Calculated properties

1. Hf-doped zinc-blende AlN (12.5% of cation sites) with 4.17% compensating cation vacancies, zero stress, one Al₄₀Hf₆N₄₈ special quasirandom structure (SQS): r²SCAN (remark: not checked against measurements) lattice constant a 4.432 Å
2. anatase TiO₂ supercell of 16 formula units containing 1 substitutional Be (Ti site) and 1 interstitial Be, lowest in energy of the arrangements tried, cell shape and volume relaxed, space group P1, parent anatase cell axes with a ≤ b: LDA (remark: not checked against measurements) a 3.741 Å, unit cell parameter b 3.746 Å, c 9.446 Å, V/f.u. 33.09 Å3, max. cell-angle deviation from 90° 0.1 degrees
3. layered hexagonal (held flat) Al0.75Sc0.25N with Mg on 18.8% of the cation sites and compensating vacancies on 6.25% of the N sites, stress-free, one quasi-random Al27Sc12Mg9N45 cell: r2SCAN+rVV10 (remark: not checked against measurements) lattice constant a 3.451 Å, lattice parameter c 4.292 Å
4. cubic RhBe [Pm3̄m, No. 221]: PBEsol a 2.753 Å; vs measured: a = 2.739 Å (CsCl type, X-ray diffraction)
5. perovskite BaTiO3 with 5 Zr for Ti in 8 formula units, one quasi-random cell, stress-free, space group Pm, pseudocubic axes a ≤ b ≤ c: LDA (remark: not checked against measurements; functionals give different space groups) a 4.069 Å, unit cell parameter b 4.084 Å, c 4.085 Å, V/f.u. 67.88 Å3, average bond angle at anions shared by neighboring octahedra 172.0 degrees, max. cell-angle deviation from 90° 0.1 degrees
6. Pca2₁ Hf₀.₅Zr₀.₅O₂ with 3.12% Ti on the cation sites, zero stress, one Zr₁₆Hf₁₅TiO₆₄ special quasirandom structure (SQS): LDA (remark: not checked against measurements) lattice constant a 5.192 Å, b-axis lattice parameter 4.987 Å, lattice parameter c 5.007 Å
7. B2 ScIr [Pm3̄m, No. 221]: RPBE a 3.252 Å; vs measured: a = 3.206 Å (diffraction)
8. anatase TiO2 with 2 Nd for Ti and 1 O vacancy in 16 formula units, lowest arrangement found, stress-free, space group P1, the ideal anatase cell's axes a ≤ b: LDA (remark: not checked against measurements) a 3.747 Å, unit cell parameter b 3.770 Å, c 10.119 Å, V/f.u. 35.74 Å3, max. cell-angle deviation from 90° 0.1 degrees
9. hexagonal SnNb₃S₆ [P6₃22, No. 182]: r²SCAN a 5.828 Å, c 14.476 Å; vs measured: a = 5.778, c = 14.394 Å (single crystal, single-crystal X-ray diffraction)
10. polar orthorhombic (Pca21) Hf0.5Zr0.5O2 with Ca on 9.38% of the cation sites and compensating vacancies on 4.69% of the O sites, stress-free, one quasi-random Zr15Hf14Ca3O61 cell: HSE06 (remark: not checked against measurements; the polar phase is strongly distorted; a more distorted form of the stress-free polar phase is lower) lattice constant a 5.250 Å, b-axis lattice parameter 5.077 Å, lattice parameter c 5.140 Å
11. rock salt AlN with Y on 50% of the cation sites, stress-free, one quasi-random Al24Y24N48 cell: LDA (remark: not checked against measurements) lattice constant a 4.528 Å
12. h-BN-like GaN with 8.33% Lu substitution on the cation sublattice, layers constrained to be planar, film constrained in plane to the (0001) net of the wurtzite phase, equibiaxial strain -2%, alloy modeled by one Ga₄₄Lu₄N₄₈ SQS: PBEsol (remark: not checked against measurements) lattice constant a 3.161 Å, lattice parameter c 5.643 Å
13. perovskite SrTiO3 with 5 Zr for Ti in 8 formula units, one quasi-random cell, stress-free, space group P1, pseudocubic axes a ≤ b ≤ c: LDA (remark: not checked against measurements) a 3.977 Å, unit cell parameter b 3.986 Å, c 3.989 Å, V/f.u. 63.24 Å3, average bond angle at anions shared by neighboring octahedra 159.2 degrees, max. cell-angle deviation from 90° 0.1 degrees
14. Rh2Si [Pnma]: RPBE a 5.5297 Å, unit-cell parameter b 3.9773 Å, c 7.4527 Å; vs measured: a = 5.41, b = 3.93, c = 7.38 Å (X-ray diffraction, on the paper's own axes)
15. GaN, layered hexagonal, buckling suppressed by constraint, Hf dopant on 12.5% and compensating V_cation on 4.17% of cation sites, zero stress, one Ga₄₀Hf₆N₄₈ special quasirandom structure (SQS): LDA (remark: not checked against measurements) lattice constant a 3.329 Å, lattice parameter c 4.650 Å
16. oxygen-deficient Y-doped rutile TiO₂ (2 Ti-site Y and 1 O vacancy in 8 f.u.), 0% biaxially strained (110) film, most stable arrangement identified, orthorhombic Imm2, axes as in ideal rutile, taking a ≤ b: PBEsol (remark: not checked against measurements; for one orientation of the dopants) a 4.757 Å, unit cell parameter b 4.757 Å, c 3.126 Å, V/f.u. 35.16 Å3, max. cell-angle deviation from 90° 6.3 degrees
17. hexagonal La₇Rh₃ [P6₃mc, No. 186]: r²SCAN a 10.104 Å, c 6.659 Å; vs measured: a = 10.145, c = 6.434 Å (D10_2 type, X-ray diffraction)
18. layered hexagonal (held flat) AlN with Be on 6.25% of the cation sites and compensating vacancies on 2.08% of the N sites, stress-free, one quasi-random Al45Be3N47 cell: LDA (remark: not checked against measurements) lattice constant a 3.263 Å, lattice parameter c 4.104 Å
19. 180° domain boundary on (112̄0) in wurtzite Al₀.₇₅₀Mg₀.₁₂₅Zr₀.₁₂₅N, a-plane (armchair) inversion domain boundary, one random occupation of 240 lattice sites: r2SCAN+rVV10 a (single domain) 3.209 Å, monodomain lattice parameter c 5.019 Å
20. Ca/Sn co-substituted wurtzite AlN with cation-site fractions of 16.7% Ca and 16.7% Sn, zero stress, one Al₃₂Ca₈Sn₈N₄₈ special quasirandom structure (SQS): r2SCAN+rVV10 (remark: not checked against measurements) lattice constant a 3.275 Å, lattice parameter c 5.222 Å
21. Zn/V co-substituted wurtzite AlN with cation-site fractions of 33.3% Zn and 16.7% V, zero stress, one Al₂₄Zn₁₆V₈N₄₈ special quasirandom structure (SQS): r2SCAN+rVV10 (remark: not checked against measurements) lattice constant a 3.166 Å, lattice parameter c 5.060 Å
22. h-BN-like Al₀.₆₇Sc₀.₃₃N with 8.33% B substitution on the cation sublattice, layers constrained to be planar, film constrained in plane to the (0001) net of the wurtzite phase, equibiaxial strain +2%, alloy modeled by one Al₂₈Sc₁₆B₄N₄₈ SQS: r²SCAN (remark: not checked against measurements) lattice constant a 3.312 Å, lattice parameter c 4.517 Å
23. O-substituted zinc blende Al₀.₆₇Sc₀.₃₃N, 12.5% on anion sites, with 4.17% of cation sites vacant to compensate, zero stress, one Al₃₀Sc₁₆N₄₂O₆ special quasirandom structure (SQS): LDA (remark: not checked against measurements) lattice constant a 4.480 Å
24. hexagonal ZrCo₃B₂ [P6/mmm, No. 191]: RPBE (remark: the lattice has imaginary phonons at 295 K in one or more functionals) a 4.8914 Å, c 3.0538 Å; vs measured: a = 4.863, c = 3.043 Å (diffraction)
25. Zn/V co-substituted wurtzite AlN with cation-site fractions of 4.17% Zn and 2.08% V, zero stress, one Al₄₅Zn₂VN₄₈ special quasirandom structure (SQS): r2SCAN+rVV10 (remark: not checked against measurements) lattice constant a 3.112 Å, lattice parameter c 4.984 Å
26. (001)-oriented TiO₂/GeO₂ superlattice in the rutile structure, 1 and 3 cation planes in turn, stress-free, space group Cmmm, the ideal rutile cell's axes a ≤ b: r2SCAN+rVV10 (remark: not checked against measurements) a 4.450 Å, unit cell parameter b 4.450 Å, c 2.900 Å, V/f.u. 28.71 Å3, max. cell-angle deviation from 90° 0.3 degrees
27. rock salt-type AlN:Mg,V (4.17% Mg, 2.08% V, relative to all cations), zero stress, one Al₄₅Mg₂VN₄₈ special quasirandom structure (SQS): r²SCAN (remark: not checked against measurements) lattice constant a 4.053 Å
28. orthorhombic Lu₃Pd₂Ga₉ [Immm, No. 71], a is the shortest and c the longest lattice vector: r²SCAN a 4.204 Å, unit-cell parameter b 9.409 Å, c 12.284 Å
29. Ca/Sn co-substituted wurtzite GaN with cation-site fractions of 25% Ca and 25% Sn, zero stress, one Ga₂₄Ca₁₂Sn₁₂N₄₈ special quasirandom structure (SQS): r2SCAN+rVV10 (remark: not checked against measurements) lattice constant a 3.414 Å, lattice parameter c 5.417 Å
30. wurtzite Zn0.67Mg0.33O with Se on 2.08% of the anion sites, stress-free, one quasi-random Zn32Mg16O47Se cell: HSE06 (remark: not checked against measurements) lattice constant a 3.271 Å, lattice parameter c 5.205 Å
31. boron-doped wurtzite Al₀.₇₅Sc₀.₂₅N (8.33% of cation sites), (0001) film, in-plane biaxial strain -3%, a single quasi-random Al₃₂Sc₁₂B₄N₄₈ configuration: LDA (remark: not checked against measurements) lattice constant a 3.091 Å, lattice parameter c 5.051 Å
32. h-BN-like GaN with 41.7% Sc substitution on the cation sublattice, layers constrained to be planar, film constrained in plane to the (0001) net of the wurtzite phase, equibiaxial strain -2%, alloy modeled by one Ga₂₈Sc₂₀N₄₈ SQS: PBEsol (remark: not checked against measurements) lattice constant a 3.265 Å, lattice parameter c 4.936 Å